Calculations on a neutral As vacancy in In2AlP2As (P-3m1) (24-atom cell, from the pure elements) with DFT (LDA) yield a formation energy E_f of 0.23 eV. With PET-OMat-S (machine-learned potential), we obtain for the strontium vanadium tantalum oxide Sr₂VTaO₆ (P4/mmm) an average volume per atom of 13.0 A^3/atom. Calculations on a 2D sheet of GeSe₆Sn₂ (C2/m) (1 layer thick) with PBE+D3(BJ) yield a calculated VBM–CBM gap of 0.36 eV. Calculations on a sheet of MoWSe3Te with DFT (PBEsol) (remark: doubtful) yield a valence band maximum below the vacuum level of 4.91 eV. Calculations on the (100) surface of γ''-NbNi3 (I4/mmm) (3.6 Å film) with DFT (PBEsol) yield a DOS within ~0.2 eV of EF of 1.509 states/eV per atom. With PET-OMat-S (machine-learned potential), we obtain for the (010) surface plane of Ta-W-Mo compound Ta₂W₂Mo (Cm) (4.5 Å thick film) a specific surface energy of 2.72 J m-2. With TPSS, we obtain for KCdCl3 (Pm-3m) a calculated VBM–CBM gap of 2.19 eV. Calculations on a substitutional As impurity at the Se site (site 2 of 3) in zirconium platinum selenide ZrPt₂Se₆ (P-3m1) (site fraction 1/24) with rev-vdW-DF2 yield a substitution energy of 0.43 eV. Calculations on the (110) surface plane of beta-mercury sulfide (8.4 Å thick film) with WC (remark: doubtful: it includes the strain energy of another functional's geometry) yield a specific surface energy of 0.34 J m-2. Calculations on HfO₂ (hafnium oxide) (P4₂/nmc) with DFT (r2SCAN) yield an average volume per atom of 11.1 A^3/atom. Experimentally, HfO2 (P21/c) has a volume of 11.53 Å³/atom (diffraction). With PET-MAD-S 1.6 (machine-learned potential), we obtain for the (100) surface of AuBiTe4 (P2/m) (5.9 Å film) a specific surface energy of 0.35 J m-2. With DFT (LDA), we obtain for a substitutional Bi impurity at the Nb site in niobium molybdenum sulfide NbMoS₄ (Pmma) (site fraction 1/4) a DOS within ~0.4 eV of EF of 0.407 states/eV per atom. With RPBE+D3, we obtain for the (11-20) surface of InGaNSb (P3m1) (7.7 Å film) a valence band maximum below the vacuum level of 4.41 eV. Calculations on a neutral native O interstitial in Ba₂OS (R-3m) (28-atom supercell, elemental reference states) with DFT (PBEsol) (remark: doubtful) yield a formation energy E_f of -1.30 eV. With DFT (PBE), we obtain for the (001) surface of diamond cubic Si (Fd-3m) (10.9 Å film, hydrogen-capped) a calculated minimum vertical band gap of 1.188 eV. Experiment gives bulk Si (crystalline silicon, Fd-3m) a smallest direct gap of 3.35 eV (E0' transition). With r²SCAN+rVV10, we obtain for a neutral S vacancy (site 1 of 2) in SSeZn₂ (P3m1) (32-atom supercell, elemental reference states) a formation energy E_f of 4.28 eV. With DFT (PBE), we obtain for a neutral O vacancy (next to 1 Hf) in lead hafnium titanium oxide Pb₂HfTiO₆ (I4mm) (30-atom supercell, elemental reference states) a formation energy E_f of 4.85 eV. With DFT (PBEsol), we obtain for the (100) surface plane of chromium iron arsenide CrFeAs (P4/nmm) (5.4 Å thick film) (remark: doubtful) a DOS within ~0.2 eV of EF of 1.197 states/eV per atom, a spin polarization P close to the Fermi level of -25.61 % and a maximum atom-resolved spin moment of 2.902 Bohr magnetons. Calculations on a substitutional Se impurity at the N site (site 3 of 4) in GeN₄Si₂ (P2₁/m) (site fraction 1/16) with DFT (PBE) yield a total magnetization of the cell of 1 Bohr magnetons and a maximum atom-resolved spin moment of 0.263 Bohr magnetons. With DFT (PBEsol), we obtain for a neutral Mg vacancy in magnesium cadmium telluride MgCdTe₂ (P3m1) (simulation box of 36 atoms) (remark: doubtful) a total magnetization of the cell of 0.484 Bohr magnetons and a maximum atom-resolved spin moment of 0.047 Bohr magnetons. With PBE+D3(BJ), we obtain for the hafnium tin sulfide HfSnS₄ (C2/m) a mean interlayer distance of 5.801 Å. With DFT (PBE), we obtain for the (11-20) surface plane of rhombohedral aluminum carbide (R-3m) (6.7 Å thick film) a mean nearest-neighbour (NN) spacing of 1.960 Å, a distance between the top and bottom atomic planes of the slab of 5.184 Å and a shortest nearest-neighbor distance of 1.930 Å. Calculations on the (100) surface of ThCr2Si2-type BaPd2As2 (I4/mmm) (4.5 Å film) with DFT (PBE) yield a work function φ of 3.41 eV. With SevenNet-0 (machine-learned potential), we obtain for the Li-Zn-Sn compound Li₃ZnSn (R3m) an elastic modulus C44 of 6.00 GPa.